molybdenum sulfide selenide (#12), Te substitutional on S (TeS) (site 2 of 2), 1 in every 8 substituted by PBE -> theoretical maximum gap around the Fermi energy 0.696 eV, theoretical energy gap between occupied and unoccupied states 0.696 eV; vs experimental value: MoSeS (Janus 1H monolayer, P3m1): optical gap 1.75 eV (monolayer, 77 K, photoluminescence)
SnGeSi₂O₈ (#65), neutral O vacancy (VO) (next to 1 Ge, 1 Si and 1 Sn), calculated in a cell of 24 atoms by HSE06@PBE -> theoretical maximum gap around the Fermi energy 3.296 eV, theoretical energy gap between occupied and unoccupied states 3.296 eV
molybdenum(IV) sulfide, nanosheet by HSEsol -> theoretical maximum gap around the Fermi energy 2.138 eV, theoretical energy gap between occupied and unoccupied states 2.138 eV
Ga₄Se₃S (#156), Sn substitutional on Ga (SnGa) (site 2 of 4), 1 in every 16 substituted by PBE+D3(BJ) -> theoretical maximum gap around the Fermi energy 0.485 eV, theoretical energy gap between occupied and unoccupied states 0.000 eV
InAlO₃ (#12) by PBEsol -> theoretical maximum gap around the Fermi energy 2.469 eV, theoretical energy gap between occupied and unoccupied states 2.469 eV
Hf2ZrS2Se4 (Cm) by mBJ -> theoretical maximum gap around the Fermi energy 1.169 eV, theoretical energy gap between occupied and unoccupied states 1.169 eV
α-molybdenum ditelluride, with +1% equibiaxial strain applied parallel to (0001) by LDA -> theoretical maximum gap around the Fermi energy 0.596 eV, theoretical energy gap between occupied and unoccupied states 0.596 eV; vs experimental value: unstrained MoTe2 (2H, P63/mmc): band gap 0.88 eV (300 K, infrared measurement at ambient conditions)
Cd₂HgZn₃Te₆ (#156) by HSE06@PBE -> theoretical maximum gap around the Fermi energy 1.165 eV, theoretical energy gap between occupied and unoccupied states 1.165 eV
CuPt-ordered Ga₂PAs by r2SCAN+D3(BJ) -> theoretical maximum gap around the Fermi energy 1.226 eV, theoretical energy gap between occupied and unoccupied states 1.226 eV; vs experimental value: Ga2PAs (alloy, F-43m): band gap 2.0 eV (300 K)
Ge₇Si₃ (#8) by revPBE -> theoretical maximum gap around the Fermi energy 0.418 eV, theoretical energy gap between occupied and unoccupied states 0.418 eV
ε-InSe (P-6m2) by PBE0 -> theoretical maximum gap around the Fermi energy 1.695 eV, theoretical energy gap between occupied and unoccupied states 1.695 eV; vs experimental value: band gap 1.31 eV (4 K, near-band-edge photoluminescence peak)
InGa₂Al₂N₅ (#160), O substitutional on N (ON) (next to 3 Al and 1 Ga), x_O = 6.67% by PBEsol -> theoretical maximum gap around the Fermi energy 0.475 eV, theoretical energy gap between occupied and unoccupied states 0.000 eV